DFT results

With WC, we obtain for Pb$_2$SnCdSe$_4$ (Pm, #6) (lattice fixed to that of Pb$_2$SnZnSe$_4$) a computed min. direct gap of 1.355 eV. With HSE06 hybrid DFT, we obtain for ordered ZnS$_{0.5}$Se$_{0.5}$ (P-4m2, #115) a computed min. direct gap of 2.786 eV. With B3PW91, we obtain for BaAg$_2$TiF$_8$ (P2/m, #10) (-1.5% equibiaxial strain in (100)) a computed min. direct gap of 3.837 eV. With HSE06 hybrid DFT, we obtain for K$_2$InGaH$_4$ (Amm2, #38) a computed min. direct gap of 1.764 eV. Calculations on RbSc$_2$Br$_7$ (Cmmm, #65) with DD-PBE0 yield a computed min. direct gap of 3.709 eV. With HISS, we obtain for KLi$_2$SbS$_4$ (I-42m, #121) ([110]–[001] shear strain: +4.5%) a computed min. direct gap of 3.757 eV. Calculations on GaS (R-3m) (-0.5% uniaxial strain along [0001]) with evGW@r²SCAN yield a computed min. direct gap of 3.245 eV. Measurements on GaS (3-layer polytype, R-3m) find a band gap of 2.55 eV (film, room-temperature photoluminescence). With GW (G0W0@HSE06), we obtain for Cs$_2$Ge$_2$BrCl$_5$ (Cm, #8) a computed min. direct gap of 4.943 eV. With GGA-PBEsol, we obtain for SrC$_2$ (C2/m, #12) (lattice fixed to that of CaC$_2$) a computed min. direct gap of 1.926 eV. Calculations on Ba2ScLiO4 (P4/mmm) with r²SCAN0 yield a computed min. direct gap of 4.173 eV. Calculations on Cs2NbO3F (I4mm) with DFT-LDA yield a computed min. direct gap of 2.361 eV. With HISS+SOC, we obtain for K$_2$CdSnS$_4$ (I-4, #82) (at 1 GPa) a computed min. direct gap of 3.376 eV. Calculations on OsRuFe$_2$P$_8$ (C2/m, #12) (+2% strain along the [001] axis, no transverse cell relaxation) with WC yield a computed min. direct gap of 0.387 eV. Calculations on AgHg2GaS4 (I-42m) with HSE06 hybrid DFT yield a computed min. direct gap of 1.183 eV. Calculations on Li$_3$BrICl (Cc, #9) (+1.5% (100) biaxial strain, out-of-plane dimension fixed) with evGW@r²SCAN yield a computed min. direct gap of 7.565 eV. With HSE06 hybrid DFT, we obtain for ScKS$_2$ (R-3m, #166) a computed min. direct gap of 3.727 eV. Calculations on Zn$_2$Zr$_3$O$_8$ (C2/m, #12) with HSE06 hybrid DFT yield a computed min. direct gap of 5.231 eV and a hole effective mass m$_h$* harmonically averaged over directions of 1.469 m0. With r2SCAN meta-GGA, we obtain for Ga$_6$Si$_5$ (R-3c, #167) a computed min. direct gap of 0.572 eV. With r²SCAN+D4, we obtain for AlPO4 (Cmcm) a computed min. direct gap of 6.362 eV. Calculations on Cs$_2$AuAs (Cmcm, #63) (at 2 GPa) with r2SCAN meta-GGA yield a computed min. direct gap of 1.105 eV. Calculations on Cs$_2$SrF$_4$ (I4/mmm, #139) (+1% (001) biaxial strain, out-of-plane dimension fixed) with BLYP yield a computed min. direct gap of 5.543 eV. Calculations on BaSrPCl (R3m, #160) with HSE06 hybrid DFT yield a computed min. direct gap of 2.187 eV. With DD-RSH-CAM, we obtain for BaSrAsI (R3m, #160) (+1.6% equibiaxial strain in (11-20)) a computed min. direct gap of 2.578 eV. Calculations on Ag$_2$HgBr$_2$I$_2$ (P1, #1) (+1.5% equibiaxial strain in (010)) with GFN1-xTB (tight binding) yield a computed min. direct gap of 3.159 eV. Calculations on ordered Cd$_{0.5}$Zn$_{0.5}$Te (P3m1, #156) with optB86b-vdW yield a computed min. direct gap of 0.639 eV. With RS-DDH, we obtain for Rb5HBr3F (Cm) a computed min. direct gap of 6.346 eV. Calculations on MgPb$_2$Se$_3$ (P-3m1, #164) (+2.4% equibiaxial strain in (0001)) with GW (G0W0@PBE) yield a computed min. direct gap of 0.708 eV. With rVV10, we obtain for Ar (Pm-3n, #223) a computed min. direct gap of 8.022 eV. As measured, Ar (Fm-3m) has a band gap of 14.16 eV (limit of the j=3/2 exciton series). Calculations on Ba$_2$YAlO$_5$ (Imma, #74) with HSE06 hybrid DFT yield a computed min. direct gap of 4.557 eV. With GW (G0W0@r²SCAN), we obtain for MgCdZnSe$_3$ (R3m, #160) a computed min. direct gap of 2.409 eV. Calculations on Sr$_4$SnSe$_5$ (R-3m, #166) with HSE06 hybrid DFT yield a computed min. direct gap of 2.162 eV. With HSE06 hybrid DFT, we obtain for BaLaNO (R3m) (+1.5% biaxial strain in the (10-10) plane) a computed min. direct gap of 2.127 eV, a strain energy of 3.130 meV/atom and a direction-averaged in-plane stress σ$_{ip}$ (positive for tension) of 1.782 GPa.